crystal, symmetry, functional, remark, result, expt.
NaCdBi, "F-43m, #216", r2SCAN, -, atomic volume 29 Å^3/atom, -
CaSn2Sb2Te, "P4/nmm, #129", "r2SCAN, from the optical spectrum", -, free-carrier plasma frequency ωp 5.10 eV, -
K2Be2O3, "I2_13, #199", r2SCAN+rVV10, -, net magnetization 0.0 μ_B/atom, -
monoclinic LaVO4, -, G0W0 with the Bethe-Salpeter equation (from r2SCAN), "estimated for the indirect exciton, with the direct one at 4.32 eV", calculated optical bandgap at the G0W0/BSE level 4.19 eV, "optical gap = 3.4 eV (roughly, from a Tauc plot that assumes an indirect gap, at room temperature, by diffuse reflectance, on a polycrystal)"